Computed values

When rhombohedral Cu3VS3Te (space group #160) is calculated with TPSSh, the theoretical min. direct gap is 1.921 eV.
When orthorhombic Cd2Be3S3Se2 (space group #44) is calculated with HSE06, the theoretical min. direct gap is 2.765 eV.
We ran HSE06 on tetragonal BaAcGaO4 (space group #107) and found that its theoretical min. direct gap is 4.652 eV.
Experimentally, unstrained SnSe2 (P-3m1) has a smallest direct gap of 1.62 eV (optical measurement). When 1T-SnSe2 (+2.25% shear strain between [11-20] and [0001]) is calculated with rVV10 (remark: doubtful: it relaxed to a cell whose proportions differ from the given one's by over 8%), the theoretical min. direct gap is 0.285 eV.
We ran r²SCAN on rhombohedral MgAl2HfO6 (space group #146) (on the lattice of MgGa2HfO6) and found that its theoretical min. direct gap is 5.642 eV.
We ran HSE06 on hexagonal CsBaCO3F (space group #187) and found that its theoretical min. direct gap is 5.904 eV.
When tetragonal SrC2 (space group #136) is calculated with DD-PBE0, the theoretical min. direct gap is 4.645 eV.
When cubic Sr2AuAs (space group #225) is calculated with WC, the theoretical min. direct gap is 0.681 eV.